{"formula": "Mg2Cd2SeTe3", "sg": "#47", "case": "point defect Cd_Mg[0], 32-atom host supercell", "xc": "r2SCAN+D3(BJ)-ATM", "near-Fermi-level density of states (DOS, window half-width ≈ 0.4 eV) [states/eV per atom]": 0.124}
{"formula": "C15b MgCu4Sn", "case": "point defect Mg_Sn[0], 24-atom host supercell", "xc": "AM05", "near-Fermi-level density of states (DOS, window half-width ≈ 0.4 eV) [states/eV per atom]": 0.324}
{"formula": "HfNbSe4", "case": "two-dimensional (2D) nanosheet", "xc": "r²SCAN", "near-Fermi-level density of states (DOS, window half-width ≈ 0.4 eV) [states/eV per atom]": 0.407}
{"formula": "bcc niobium metal", "case": "substitutional vanadium, 1 in every 32 substituted", "xc": "PBEsol", "near-Fermi-level density of states (DOS, window half-width ≈ 0.4 eV) [states/eV per atom]": 1.401}
{"formula": "TaMo3S8", "sg": "#187", "case": "point defect As_S (site 1 of 4), 1 in every 24 substituted", "xc": "PBE+D3(BJ)", "near-Fermi-level density of states (DOS, window half-width ≈ 0.4 eV) [states/eV per atom]": 0.209}
{"formula": "ZrTa2Si6", "sg": "#21", "case": "point defect v_Zr[0], 36-atom host supercell", "xc": "SCAN", "near-Fermi-level density of states (DOS, window half-width ≈ 0.4 eV) [states/eV per atom]": 0.272}
{"formula": "Ni", "sg": "Fm-3m", "lab value": "ordered moment = 0.6 μB (for Ni, reduced to saturation at 0 K)", "xc": "r²SCAN", "near-Fermi-level density of states (DOS, window half-width ≈ 0.4 eV) [states/eV per atom]": 1.162, "spin polarization near E_F [%]": -76.61, "maximum spin magnetic moment on a single atom [Bohr magnetons]": 0.818}
{"formula": "HfZr3Ti2N6", "sg": "P-3m1", "case": "neutral Zr vacancy (site 1 of 2), 48-atom cell", "xc": "PBEsol", "near-Fermi-level density of states (DOS, window half-width ≈ 0.4 eV) [states/eV per atom]": 0.328}
{"formula": "Pt6Ge2Si", "sg": "#157", "case": "point defect Pt_Ge[0], 27-atom host supercell", "xc": "LDA", "near-Fermi-level density of states (DOS, window half-width ≈ 0.4 eV) [states/eV per atom]": 0.399}
{"formula": "TiTaNbAl9", "sg": "#42", "case": "point defect v_Al[0] (next to 8 Al, 1 Nb, 2 Ta and 1 Ti), 36-atom host supercell", "xc": "r²SCAN", "near-Fermi-level density of states (DOS, window half-width ≈ 0.4 eV) [states/eV per atom]": 0.353}
{"formula": "Ta6In5", "sg": "#194", "case": "point defect v_In[0] (next to 8 Ta), 44-atom host supercell", "xc": "PBE", "remark": "doubtful: the average over energy may be far from the value at the Fermi level itself, and can even change the other way", "near-Fermi-level density of states (DOS, window half-width ≈ 0.4 eV) [states/eV per atom]": 0.558}
{"formula": "CoCdSb2S2", "sg": "Pm", "case": "P substituting for S (next to 2 Cd, 1 Co and 1 Sb), 1 in 8", "xc": "rev-vdW-DF2", "near-Fermi-level density of states (DOS, window half-width ≈ 0.4 eV) [states/eV per atom]": 0.382}
{"formula": "WVSe2Te2", "sg": "#187", "case": "point defect I_Te, 1 in every 8 substituted", "xc": "r²SCAN", "near-Fermi-level density of states (DOS, window half-width ≈ 0.4 eV) [states/eV per atom]": 0.210, "spin polarization near E_F [%]": -36.40, "total spin magnetic moment of the cell [Bohr magnetons]": 3.003, "maximum spin magnetic moment on a single atom [Bohr magnetons]": 1.191}
{"formula": "Hf2Ta3C5", "sg": "#166", "case": "point defect O_C (site 2 of 3), dopant: O, 20%", "xc": "BLYP", "near-Fermi-level density of states (DOS, window half-width ≈ 0.4 eV) [states/eV per atom]": 0.362}
{"formula": "Heusler TiAlRu2", "sg": "#225", "case": "point defect Nb_Al, dopant: Nb, 25%", "xc": "PBEsol", "remark": "doubtful", "near-Fermi-level density of states (DOS, window half-width ≈ 0.4 eV) [states/eV per atom]": 0.415}
{"formula": "Pt2Al3", "sg": "#164", "case": "point defect Ga_Al (11-fold site), 1 in every 18 substituted", "xc": "PBEsol", "near-Fermi-level density of states (DOS, window half-width ≈ 0.4 eV) [states/eV per atom]": 0.190}
{"formula": "TaMoN2", "sg": "#194", "xc": "r2SCAN+rVV10", "near-Fermi-level density of states (DOS, window half-width ≈ 0.4 eV) [states/eV per atom]": 0.262}
{"formula": "ordered Zr0.25Ti0.75Si", "sg": "#6", "case": "point defect v_Si[0] (site 2 of 4), 32-atom host supercell", "xc": "PBE", "near-Fermi-level density of states (DOS, window half-width ≈ 0.4 eV) [states/eV per atom]": 0.553}
{"formula": "VCr", "sg": "#221", "xc": "r²SCAN", "near-Fermi-level density of states (DOS, window half-width ≈ 0.4 eV) [states/eV per atom]": 0.906}
{"formula": "zirconium carbosulfide MAX phase", "sg": "#194", "xc": "LDA", "near-Fermi-level density of states (DOS, window half-width ≈ 0.4 eV) [states/eV per atom]": 0.232}
{"formula": "NbMo", "sg": "#65", "case": "point defect Nb_Mo[0], 32-atom host supercell", "xc": "PBE", "near-Fermi-level density of states (DOS, window half-width ≈ 0.4 eV) [states/eV per atom]": 0.725}
{"formula": "Nb2SnWS4Se4", "sg": "#25", "xc": "LDA (VWN)", "near-Fermi-level density of states (DOS, window half-width ≈ 0.4 eV) [states/eV per atom]": 0.464}
{"formula": "WMoRu6", "sg": "P-6m2", "case": "Ag substituting for Ru (site 1 of 2), 5.56% Ag", "xc": "rVV10", "near-Fermi-level density of states (DOS, window half-width ≈ 0.4 eV) [states/eV per atom]": 0.908}
{"formula": "InAlBAs3", "sg": "#156", "case": "point defect As_In[0], 24-atom host supercell", "xc": "PBE+D3", "near-Fermi-level density of states (DOS, window half-width ≈ 0.4 eV) [states/eV per atom]": 0.128}